{"formula": "tetragonal Ag2CuAsTe4", "sg": "I-4, no. 82", "xc": "GGA-PBEsol", "average DOS within approximately ±0.2 eV of the Fermi level [states/eV per atom]": 0.337}
{"formula": "tetragonal Ga2PBi", "sg": "I-42d, no. 122", "xc": "MACE-MPA-0 (machine-learned potential)", "lowest zone-center optical phonon frequency (negative if imaginary) [1/cm]": 54.45}
{"formula": "orthorhombic Zn3Se2O", "sg": "Cmc21, no. 36", "xc": "r2SCAN meta-GGA", "V/N [Å³ per atom]": 18}
{"formula": "BaAlGaB2O7", "sg": "R3", "case": "+2.4% uniaxial strain along [11-20]", "xc": "r2SCAN meta-GGA", "strain energy [meV/atom]": 3.130, "σ_uniaxial (tensile > 0) [GPa]": 2.941}
{"formula": "monoclinic Au2CdSiSe3Te", "sg": "Cm, no. 8", "xc": "GGA-PBEsol", "V/N [Å³ per atom]": 26}
{"formula": "monoclinic Rb2AgInBr4", "sg": "P2/m, no. 10", "xc": "GGA-PBEsol", "V/N [Å³ per atom]": 34}
{"formula": "MgPbBeSnTe4", "sg": "P2/m", "xc": "HSE06 hybrid DFT", "theoretical band gap [eV]": 0.0}
{"formula": "tetragonal TaNiCu2", "sg": "P4mm, no. 99", "xc": "r2SCAN+rVV10", "ΔHf [eV per atom]": 0.0}
{"formula": "monoclinic Y6C2NO3", "sg": "C2/m, no. 12", "case": "at 2 GPa", "xc": "SevenNet-0 (machine-learned potential)", "lowest zone-center optical phonon frequency (negative if imaginary) [1/cm]": 112.4}
{"formula": "trigonal In2GaPSb2", "sg": "P3m1, no. 156", "xc": "DFT-LDA", "ΔHf [eV per atom]": -0.1}
{"formula": "rhombohedral strontium zincate", "sg": "R-3m, no. 166", "xc": "PBEsol+D3(BJ)", "remark": "doubtful: it includes the strain energy of another functional's geometry", "ΔHf [eV per atom]": -2.1}
{"formula": "ScCuSi", "sg": "Cmcm", "xc": "r2SCAN+D3(BJ)", "average DOS within approximately ±0.4 eV of the Fermi level [states/eV per atom]": 0.422}
{"formula": "cubic ordered NiAl0.75In1.25", "sg": "P-43m, no. 215", "xc": "MS2", "remark": "doubtful: it includes the strain energy of another functional's geometry", "energy relative to the composition-weighted average of NiIn2 and NiAl2 in their Fm-3m forms [meV/atom]": 52.40}
{"formula": "tetragonal Hf2MoIn", "sg": "P4/mmm, no. 123", "xc": "HSE06 hybrid DFT", "V/N [Å³ per atom]": 20}
{"formula": "hexagonal Pt3Cu", "sg": "P63/mmc, no. 194", "xc": "HSEsol+SOC", "theoretical band gap [eV]": 0.0}
{"formula": "ZrRuBr6", "sg": "P31m", "xc": "TM", "remark": "doubtful: it includes the strain energy of another functional's geometry", "ΔHf [eV per atom]": -1.2}
{"formula": "tetragonal ZrLiAg", "sg": "P4/nmm, no. 129", "xc": "r2SCAN meta-GGA", "volumetric mass density [g/cm3]": 6.041, "average nearest-neighbour interatomic distance [angstrom]": 2.771, "cell length a [angstrom]": 3.220, "c lattice constant [angstrom]": 10.92, "⟨dNN⟩ (Li site, 14-fold coordination) [angstrom]": 3.112}
{"formula": "monoclinic Ga3SiCN3", "sg": "Pm, no. 6", "xc": "GGA-PBEsol", "theoretical minimum direct energy gap [eV]": 2.560}
{"formula": "hexagonal Zr2N2Te", "sg": "P63/mmc, no. 194", "case": "-2% equibiaxial strain in (0001)", "xc": "PET-MAD-S 1.6 (machine-learned potential)", "lowest zone-center optical phonon frequency (negative if imaginary) [1/cm]": 63.13}
{"formula": "rhombohedral NaLaIn2Cl6", "sg": "R3, no. 146", "xc": "PET-MAD-S 1.6 (machine-learned potential)", "lowest zone-center optical phonon frequency (negative if imaginary) [1/cm]": 31.50}
{"formula": "tetragonal LiCa2NTe", "sg": "P4/mmm, no. 123", "xc": "LAK", "CBM effective mass [m0]": 0.34}
{"formula": "4H-carborundum", "case": "at 10 GPa", "experimental value": "SiC (R3m) at ambient pressure: volume = 10.36 Å³/atom (diffraction)", "xc": "MEAM (force field)", "V/N [Å³ per atom]": 10}
{"formula": "trigonal CTi2", "sg": "P-3m1, no. 164", "xc": "RPA@r2SCAN", "remark": "doubtful: it includes the strain energy of another functional's geometry", "ΔHf [eV per atom]": -0.6}
{"formula": "cubic SrCaAlNbO6", "sg": "F-43m, no. 216", "xc": "r2SCAN meta-GGA", "V/N [Å³ per atom]": 12}